DFT results

Ac2 O2 S1 (space group P-3m1, #164) / r2SCAN / bulk modulus 94 GPa
Al2 O6 Se1 (space group P321, #150) / r2SCAN / bulk modulus 222 GPa
Cd1 Ir1 O6 Sr2 (space group P2$_1$/c, #14) / HSE06 / calculated band gap 2.04 eV
C2 Cr3 N1 (space group P-62m, #189), (20-21) slab, spin polarisation off / r2SCAN / surface energy 3.66 J/m2
Al1 O12 Re3 (space group R3m, #160), (01-12) slab / r2SCAN (remark: may be polar) / surface energy 0.34 J/m2
Cu1 Mg3 O4 (space group P4$_1$22, #91) / r²SCAN+U+rVV10 / shear modulus 107 GPa / Young's modulus 265 GPa
C1 N2 Na7 (space group P4/mmm, #123) / r2SCAN / energy of formation -0.22 eV/atom
K4Hf2(O2)F10 (space group Pnnm) / r²SCAN+rVV10 / shear modulus 23 GPa / Young's modulus 60 GPa
Ca2AlGeO6 (space group Fm-3m) / r²SCAN+rVV10, from the Fermi surface / mean plasma frequency 2.59 eV
Na1 Pr1 Se3 Sn1 (space group Imm2, #44) / r²SCAN+rVV10 (remark: 4f moments left out) / net moment 0.00 μB/atom
C1 Ga1 N1 Si1 (space group R3m, #160) / r2SCAN / volume 10.8 Å³/atom
C6 Li1 (space group P6/mmm, #191) / r2SCAN / energy of formation -0.03 eV/atom
As4 B30 P1 Si4 (space group P-1, #2), (001) slab / r²SCAN+rVV10 / surface energy 1.72 J/m2
Ni3PdAs4 (space group P-3m1) / r2SCAN / energy of formation -0.29 eV/atom
Li2MgBi (space group Fm-3m) / r²SCAN+rVV10, from the Fermi surface / mean plasma frequency 6.02 eV
Bi2 O6 Zn1 (space group P4$_2$/mnm, #136) / HSE06 / calculated band gap 0.74 eV; vs expt.: optical gap = 1.7 eV (diffuse reflectance)
Al1 Nb1 O6 Sr2 (space group Fm-3m, #225) / r2SCAN / calculated least direct gap 3.50 eV
Ga1 Ge1 La1 O5 (space group C2/c, #15) / HSE06 / calculated least direct gap 5.11 eV
Ga2 Mg1 S2 Se2 (space group R-3m, #166) / r²SCAN+rVV10 / shear modulus 22 GPa / Young's modulus 56 GPa
O7 Ra2 U2 (space group Imma, #74) / r²SCAN+U / volume 18.0 Å³/atom
Be1 Cd4 Te5 (space group I-4m2, #119) / r²SCAN+rVV10 / bulk modulus 45 GPa
Rb3AsTe3 (space group C2/c), (100) surface / r²SCAN+rVV10 / surface energy 0.29 J/m2
Ga2 Mg1 Te4 (space group I-4, #82) / r²SCAN+rVV10 / energy of formation -0.57 eV/atom
C2 Y3 (space group P-3m1, #164) / r2SCAN / volume 21.3 Å³/atom
In1 N1 O4 (space group P2/c, #13) / r²SCAN+rVV10 / volume 12.5 Å³/atom
Ba1 Po3 Zr1 (space group Pnma, #62) / r²SCAN+rVV10 / volume 35.9 Å³/atom
Li2 Mg2 S3 (space group R-3m, #166) / r²SCAN+rVV10 / net moment 0.00 μB/atom
Br3 In1 (space group P-3, #147) / r2SCAN / bulk modulus 24 GPa
Br7 N8 Nb1 S1 Ti7 (space group P4mm, #99) / r2SCAN / volume 21.6 Å³/atom
Ag1 O2 Y1 (space group R-3m, #166) / HSE06 / net moment 0.00 μB/atom
pyrochlore Lu2Ti2O7 (space group Fd-3m) / PBEsol / energy of formation -3.37 eV/atom
orthorhombic GeS (space group Pnma) / optB86b-vdW / volume 21.1 Å³/atom; vs expt.: volume = 20.48 Å³/atom (diffraction)